Simulation summary

1. GeSi5 (Imm2), Ga substituting for Si (next to 2 Ge and 2 Si), 1 in 25: PET-OMat-S (machine-learned potential) substitution energy 0.34 eV
2. intermetallic ZrTa<sub>2</sub> (I4/mmm): DFT (PBEsol) enthalpy of formation 0.09 eV atom⁻¹
3. HfZrSi2 (Pmc21), (010) surface, 5.3 Å film: DFT (PBE) vacuum work function 3.97 eV
4. GaAlSe<sub>3</sub> (gallium aluminum selenide) (Cc): PET-OMat-S (machine-learned potential) volume 26.2 Å³/atom
5. CdLi$_{2}$SiGe$_{2}$ (R3m), neutral V$_\text{Si}$ center, 24-atom simulation cell, with respect to the elemental phases: DFT (r2SCAN) (remark: doubtful: it includes the strain energy of another functional's geometry) E<sub>form</sub> 0.54 eV
6. MgZnSSe (Pmm2), arsenic substituting for selenium, dopant: As, 12.5%: DFT (LDA) calculated max. energy gap near E<sub>F</sub> 1.157 eV, calculated energy gap between occupied and unoccupied states 0.170 eV
7. GeSb<sub>2</sub>Se<sub>2</sub>Te<sub>2</sub> (R3m): HSEsol (remark: doubtful: the step to a band edge, which was taken from another method's bands, may not hold here) calculated E<sub>gap</sub> 0.32 eV
8. t-lanthanum niobate(001) surface, 11.5 Å thick: PBE0@PBE IP 8.43 eV
9. CsCl-type ruthenium monosilicide(110) surface, 10.4 Å thick: DFT (PBEsol) average DOS within approximately ±0.2 eV of the Fermi level 0.362 states/eV per atom
10. TiSTe, phosphorus substituting for sulfur in a sheet, +3% in-plane biaxial strain, 1 in 12 substituted: DFT (r2SCAN) substitution energy 1.66 eV
11. HfTa<sub>2</sub>C<sub>3</sub> (hafnium tantalum carbide) (I4/mmm), (001) facet, 6.7 Å thick: r²SCAN+SOC γ<sub>surf</sub> 1.76 J/m²
12. Mg<sub>2</sub>SnSiN<sub>4</sub>(100) surface (I-4), 11.8 Å thick: DFT (LDA) electron affinity χ 5.44 eV
13. BiSbSeTe2 (R3m), sheet, 3 layers: DFT (r2SCAN) (remark: doubtful) IP 4.76 eV
14. MgP2SnS6, Si substituting for P in a sheet, 1 in 6: DFT (r2SCAN) lattice parameter a 6.324 Å, vertical distance between the top and bottom atoms 3.410 Å, mean distance between the dopant and its 4 nearest neighbours 2.142 Å, relative variation of the area per atom -1.134 %
15. PZT 50/50 (Pmm2), fluorine substituting for oxygen (next to 2 Ti), substitution level 1/24: HSEsol (remark: doubtful: the moment doesn't fit the electron count, so bands are partly filled on this k-mesh) calculated max. energy gap near E<sub>F</sub> 3.176 eV, calculated energy gap between occupied and unoccupied states 0.000 eV, M<sub>tot</sub> per cell 0.750 Bohr magnetons, max. atomic spin moment m<sub>s</sub> 0.197 Bohr magnetons
16. HfTiN<sub>2</sub> (hafnium titanium nitride) (P4/mmm), (110) facet, 8.7 Å thick: DFT (PBEsol) average DOS within approximately ±0.2 eV of the Fermi level 0.443 states/eV per atom
17. SiSSe (P3m1), 2D form, 2-layer slab: PBE+D3(BJ) calculated E<sub>gap</sub> 0.42 eV
18. GeSnO<sub>4</sub> (Cmmm), aluminum substituting for germanium, substitution level 1/4: DFT (PBE) (remark: doubtful: it includes the strain energy of another functional's geometry) substitution energy -1.98 eV
19. TiSn<sub>4</sub>S<sub>10</sub> (titanium tin sulfide) (C2/m): DFT (LDA) (remark: doubtful: it includes the strain energy of another functional's geometry) enthalpy of formation -0.67 eV atom⁻¹
20. Cd3HgTe3S (Cm): DFT (PBEsol) volume 31.8 Å³/atom
21. AlB5N6 (R3), Si substituting for N (site 1 of 4), 1 in 24: DFT (PBEsol) lattice parameter a 4.661 Å, c-axis lattice parameter 13.19 Å, mean distance between the dopant and its 3 nearest neighbours 1.842 Å, atomic volume change ΔΩ/Ω<sub>0</sub> 4.182 %
22. nickel disilicide (Fm-3m): PET-OMat-S (machine-learned potential) volume 13.3 Å³/atom [measured: volume 13.17 Å³/atom (diffraction)]
23. GeSi<sub>5</sub>C<sub>6</sub> (P3m1), neutral carbon vacancy (site 4 of 6), 48-atom simulation cell, with respect to the elemental phases: DFT (PBEsol) E<sub>form</sub> 3.90 eV
24. Ir2Co (Immm), (100) surface, 5.3 Å film: DFT (PBE) vacuum work function 4.89 eV
25. MoWTe<sub>4</sub> (molybdenum tungsten telluride) (C2/m): r²SCAN+rVV10 (remark: doubtful) harmonic mean of the directional hole effective masses 1.337 m_e
26. Ge<sub>7</sub>C(11-20) surface (P3m1), 7.6 Å thick: DFT (r2SCAN) IP 4.70 eV
27. β-H<sub>2</sub>CdO<sub>2</sub>, neutral cadmium vacancy, (0001) biaxial strain ε = -1.6% (indexed on the ordered crystal's axes), 45 atoms per cell: PBE+D3(BJ) average nearest-neighbor outward relaxation at the defect site 0.189 Å, displacement d<sub>max</sub> of the most displaced host atom 1.500 Å
28. CdZn<sub>2</sub>S<sub>3</sub> (cadmium zinc sulfide) (I-4m2), (100) facet, 5.9 Å thick: PBEsol+D3(BJ) electron affinity χ 3.97 eV
29. Li4AgCuSb2 (R3m), (11-20) surface, 11.5 Å film: r²SCAN+D4 electron affinity χ 3.13 eV
30. rubidium trisulfide(100) surface (Cmc2<sub>1</sub>), 14.7 Å thick: DFT (PBEsol) IP 4.51 eV
31. Ga<sub>3</sub>NAs<sub>2</sub>(11-20) surface (P3m1), 7.4 Å thick: DFT (LDA) nearest-neighbor distance averaged over all atoms 2.150 Å, film thickness measured between the outermost atomic centers 6.562 Å, minimum atomic pair distance r<sub>min</sub> 1.859 Å
32. ScTiCN (R3m): DFT (PBE) volume 10.9 Å³/atom